First-principles data

formula	space group	lab value	theory	remark	result
elemental iron	Fm-3m	Fe (Im-3m): Poisson's ratio 0.291 (treated as isotropic solid), longitudinal speed of sound 5950 m/s (293 K); Fe (γ (fcc), Fm-3m): ordered moment 0.7 μB (for Fe, approximate, metastable γ-Fe at low temperature)	DFT (PBEsol)	doubtful	elastic stiffness coefficient c12 198.0 GPa; largest atomic spin magnetic moment 0.446 μB; Voigt-Reuss-Hill Poisson ratio ν_VRH 0.220; longitudinal sound velocity v_l (polycrystalline) 7.610 km s⁻¹
nickel	-	C12 154.9 GPa (single crystal, 300 K), C44 122 GPa (single crystal, 298 K, zero magnetic field), ordered moment 0.6 μB (for Ni, reduced to saturation at 0 K), Poisson's ratio 0.31 (fcc), longitudinal speed of sound 6040 m/s, or 6.04 km/s (298 K), transverse speed of sound 3080 m/s, or 3.08 km/s (fcc)	DFT (PBEsol)	-	elastic stiffness coefficient c12 182.4 GPa; elastic stiffness coefficient c44 148.4 GPa; largest atomic spin magnetic moment 0.653 μB; Voigt-Reuss-Hill Poisson ratio ν_VRH 0.295; longitudinal sound velocity v_l (polycrystalline) 6.276 km s⁻¹; aggregate shear-wave velocity V_S 3.381 km s⁻¹